DFT (PBE) predicts that Sr2SmCrTe5 (space group Cmc21) has an average volume per atom of 34.1 Å³ per atom. LDA (VWN) gives NbNi3 (space group Pmmn, no. 59) (+2.4% biaxial strain in (010), no Poisson relaxation) an electronic density of states near the Fermi level (within about 0.2 eV) of 0.673 states/eV per atom. DFT (LDA) gives double perovskite Ba2LiReO6 (space group Fm-3m) (remark: doubtful: it includes the strain energy of another functional's geometry) a formation enthalpy of -2.70 eV per atom. WC predicts that Pt7Si4 (space group Imm2) (-0.5% biaxial strain in the (100) plane) has an electronic density of states near the Fermi level (within about 0.4 eV) of 0.319 states/eV per atom. DFT (r2SCAN) predicts that ε-Cu3Sn (space group Pmmn) (+3.6% biaxial strain in the (001) plane) has an electronic density of states near the Fermi level (within about 0.2 eV) of 0.243 states/eV per atom and an average of the two in-plane principal stresses (tension taken as positive) of 4.733 GPa. DFT (LDA) predicts that InGaSe2 (space group P3m1, no. 156) (remark: doubtful: it includes the strain energy of another functional's geometry) has a formation enthalpy of -0.51 eV per atom. GFN1-xTB (tight binding) predicts that cubic GaP (remark: without LO-TO splitting) has a highest-frequency Γ mode without LO–TO splitting of 300 1/cm. Experiment gives it a highest zone-centre phonon of 367 cm⁻¹ (zinc blende, Raman spectroscopy). DFT (LDA) predicts that V4C3N (space group Pm-3m) has a formation enthalpy of -0.76 eV per atom. AM05 gives a free-standing 2D crystal of Mn2SeTe (remark: not the ground state) a total magnetic moment per atom of 1.16 μB/atom. PBE+D3(BJ) predicts that trigonal Te (space group P3121, no. 152) ((0001)-plane biaxial strain: -1%) has an a of 4.267 Å, a c of 6.021 Å, a density ρ of 6.696 g/cm^3, a ⟨dNN⟩ of 2.921 Å, a min. Te–1NN distance of 2.921 Å and a first-shell Te bond distance (max.) of 2.921 Å. In experiments on unstrained Te (hexagonal, P3121), a = 4.457, c = 5.927 Å. In experiments on unstrained Te (hexagonal-rhombohedral, metallic, P3121), the density is 6.24 g/cm³. DFT (PBEsol) predicts that a free-standing 2D crystal of Sn2ZrTe4Se2 has a vacuum work function of 5.21 eV. EAM (force field) predicts that WTaAl10 (space group P312, no. 149) has a bulk modulus K of 70 GPa. PET-MAD-S 1.6 (machine-learned potential) predicts that monoclinic WO3 (space group P21/c) has an average volume per atom of 13.6 Å³ per atom. As measured, it has a volume of 13.24 Å³/atom (diffraction). DFT (PBEsol) predicts that lacunar spinel Mo4AlS8 (space group F-43m, no. 216) (remark: doubtful) has an electronic density of states near the Fermi level (within about 0.4 eV) of 0.368 states/eV per atom and a spin polarisation of the electronic states near the Fermi level of -11.76 %. DFT (LDA) gives FeCoNi2 (space group C2/m, no. 12) a mean Fermi speed of 2.598 10⁵ m/s, a spin polarisation of the electronic states near the Fermi level of -47.09 % and a highest spin magnetic moment among all atomic sites of 2.239 μ_B. MACE-MPA-0 (machine-learned potential) gives MgCdSiGeO6 (space group R3, no. 146) ((0001)-plane biaxial strain: +0.75%) an E_strain of 1.601 meV atom⁻¹ and an average of the two in-plane principal stresses (tension taken as positive) of 3.271 GPa. DFT (PBE) predicts that SiC (space group P3m1) (+1.5% biaxial strain in the (10-10) plane) has an average volume per atom of 10.8 Å³ per atom. Experiment gives unstrained SiC (R3m) a volume of 10.33 Å³/atom (diffraction). MACE-MPA-0 (machine-learned potential) gives NdYAu2Bi4 (space group P4mm, no. 99) a single-crystal elastic constant C44 of 17.26 GPa. DFT (r2SCAN) gives HfZrTi2O8 (space group Amm2) a formation enthalpy of -3.49 eV per atom. DFT (PBEsol) predicts that CaSrSn2Se6 (space group Fm-3m, no. 225) has a formation enthalpy of -0.62 eV per atom. DFT (r2SCAN) gives Ti2Ag (space group I4/mmm) (at 4.5 GPa) a calculated electronic band gap of 0.00 eV. DFT (PBEsol) gives dhcp Al an average volume per atom of 16.2 Å³ per atom. As measured, Al (Fm-3m) has a volume of 16.60 Å³/atom (diffraction). DFT (PBE) predicts that MgZnSe2 (space group R-3m, no. 166) (+2% uniaxial deformation along [0001], cell otherwise fixed) (remark: doubtful: the gap is so narrow that the bands may be inverted) has an electron effective mass of 0.21 m_e. DFT (LDA) predicts that CuAl (space group P-6m2, no. 187) (-1.5% strain applied along the [0001] axis) (remark: without LO-TO splitting) has a highest-frequency Γ mode without LO–TO splitting of 333 1/cm.